Formula, Space group, Functional, Result, lab value
YPtSb, #216, hybrid DFT (HSE06), lattice constant a 6.563 Å, a = 6.532 Å (powder)
zincochromite (ZnCr₂O₄), -, B3LYP, lattice constant a 8.395 Å, "a = 8.327 Å (spinel, X-ray diffraction)"
beta-GeS₂, #14, r2SCAN+rVV10, lattice constant a 6.719 Å; lattice constant b 16.122 Å; lattice constant c 11.445 Å; cell angle β 90.79 degrees, "a = 6.695, b = 16.037, c = 11.423 Å (monoclinic layered, single crystal, 300 K, single-crystal X-ray diffraction, on the paper's own axes)"
Re₂O₇, #19, r2SCANh, lattice constant a 5.464 Å; lattice constant b 12.574 Å; lattice constant c 15.379 Å, "a = 5.448, b = 12.508, c = 15.196 Å (diffraction, on the paper's own axes)"
SmBiW₂O₉, #62, optB88-vdW, lattice constant a 32.665 Å; lattice constant b 5.709 Å; lattice constant c 3.999 Å, "a = 32.38, b = 5.664, c = 3.996 Å (293 K, diffraction, on the paper's own axes)"
β-Ti₃Au, -, r2SCAN+rVV10, lattice constant a 5.071 Å, a = 5.096 Å (diffraction)
pyrochlore AgSbO₃, -, DFT (r2SCAN), lattice constant a 10.271 Å, "a = 10.32 Å (pyrochlore type, X-ray powder diffraction)"
LaAgSb2, P4/nmm, r2SCAN0, lattice constant a 4.377 Å; lattice constant c 11.125 Å, "a = 4.39, c = 10.84 Å (tetragonal high-temperature phase)"